Calculations on the (100) face of β-NaFeO2-type magnesium silicon nitride (slab thickness = 13.2 Å) with AM05 yield a VBM depth below vacuum of 4.61 eV. Calculations on ordered Hf0.5Ti0.5GeSi (#22) with GGA-PBE yield a formation enthalpy of -0.44 eV atom⁻¹. Calculations on a sheet of HfZr2Se6 (P-31m) (2 layers) with rev-vdW-DF2 yield a CBM depth below vacuum of 5.37 eV. Calculations on the (100) face of ordered Zr0.5Ti0.5Si (#31) (slab thickness = 7.5 Å) with AM05 yield a vacuum work function of 3.47 eV. With DFT-LDA, we obtain for Ge4SSe3 (Pm) an arithmetic mean of the Voigt and Reuss shear moduli of 26.99 GPa, an aggregate Young's modulus Y (VRH) of 67.10 GPa and a ν_H of 0.243. With GGA-PBE, we obtain for lithium substituting for gold (LiAu) (7-fold site) in Al2 Au2 Eu1 K1 (#8) (Li doping level: 25%) a total spin magnetic moment of the cell of 14.06 μ_B and a maximum local spin moment of 6.800 μ_B. Calculations on a 2D slab of ordered Sn0.5Si0.5STe0.25Se0.75 with GGA-PBE yield a formation enthalpy of -0.28 eV atom⁻¹. As measured, AlSb (F-43m) has a volume of 28.86 Å³/atom (diffraction). With GGA-PBEsol, we obtain for wurtzite aluminium antimonide a mean atomic volume of 29.3 Å³ per atom.